Calculated properties

Calculations on Ti2InOTe2 (space group P4/mmm) with r²SCAN yield a volume of 23.2 Å³/atom.
Calculations on NbNiPt2 (space group I4/mmm) with r2SCAN+rVV10 yield a volume of 14.4 Å³/atom.
Calculations on Si9O17 (space group P31) with r²SCAN yield a volume of 12.7 Å³/atom.
Calculations on YMo5ReSe8 (space group P1) with r²SCAN yield a volume of 21.2 Å³/atom.
Calculations on AlSc3O6 (space group R3) with r²SCAN yield a volume of 10.8 Å³/atom.
With r²SCAN, we obtain for CdAgHf4Mg2Na2B10 (space group P3m1) a volume of 13.1 Å³/atom.
With r²SCAN, we obtain for VNb32Ba3O56 (space group Pm) a volume of 12.5 Å³/atom.
With r²SCAN, we obtain for Sc6Ir7Ga16 (space group Fm-3m) a volume of 16.2 Å³/atom.
With r2SCAN+rVV10, we obtain for MoBi12O20 (space group I23) a volume of 15.9 Å³/atom.
With r²SCAN, we obtain for RuHfTe (space group F-43m) a volume of 20.5 Å³/atom.
With r²SCAN, we obtain for Sn4Y18Rb3Se17 (space group P1) a volume of 27.1 Å³/atom.
Calculations on OsLaO3 (space group Pnma) with r²SCAN yield a volume of 12.6 Å³/atom.
With GGA-PBEsol, we obtain for AlCu2Tb (space group Fm-3m) a volume of 16.2 Å³/atom.
With r²SCAN, we obtain for MoNi6La5N18 (space group Cm) a volume of 15.8 Å³/atom.
Calculations on ZrTe3 (space group P21/m) with r2SCAN+D4 yield a volume of 29.9 Å³/atom. In the lab, it shows a volume of 28.95 Å³/atom (293 K, diffraction).
Calculations on Co5MnNb2B2 (space group P4/mbm) with r²SCAN yield a volume of 11.0 Å³/atom.
With HSEsol, we obtain for CrAl16Pb7Se16S16 (space group P2) a volume of 23.8 Å³/atom.
With r²SCAN, we obtain for Zr8CoNi3Pd4Sn8 (space group I-4m2) a volume of 20.3 Å³/atom.
With r²SCAN, we obtain for ScWMo2 (space group P4/nmm) a volume of 17.6 Å³/atom.
Calculations on SiO2 (space group C2) with r²SCAN yield a volume of 15.4 Å³/atom. Experiment gives SiO2 (P3121) a volume of 12.58 Å³/atom (diffraction).
With r²SCAN, we obtain for CdSiP2 (space group I-42d) a volume of 21.2 Å³/atom.
With r2SCAN+rVV10, we obtain for NiPS3 (space group C2/m) a volume of 18.5 Å³/atom.
Calculations on YLiO2 (space group R-3m) with r²SCAN yield a volume of 15.0 Å³/atom. In experiments on YLiO2 (P21/c), the volume is 12.87 Å³/atom (diffraction).
With HSEsol, we obtain for Bi3Sb3F22 (space group P1) a volume of 17.0 Å³/atom.
With r²SCAN, we obtain for TmTiO3Cl (space group C2/m) a volume of 14.4 Å³/atom.
With HSE, we obtain for RhAlBi2O6 (space group R3) a volume of 11.7 Å³/atom.
Calculations on TaRhO4 (space group I41md) with r²SCAN yield a volume of 11.2 Å³/atom.
With r2SCAN+rVV10, we obtain for SbAs (space group P213) a volume of 28.1 Å³/atom. Measurements on SbAs (R-3m) find a volume of 25.35 Å³/atom (diffraction).
With r²SCAN, we obtain for KLiTh2O5 (space group I4/mcm) a volume of 14.6 Å³/atom.
With r²SCAN, we obtain for chalcopyrite ZnGeN2 a volume of 11.4 Å³/atom. As measured, ZnGeN2 (Pna21) has a volume of 11.40 Å³/atom (diffraction).
Calculations on NbCd31Te24Se8 (space group Cmm2) with r2SCAN+rVV10 yield a volume of 32.9 Å³/atom.
With r²SCAN, we obtain for MAX-phase GaMo2C a volume of 13.2 Å³/atom.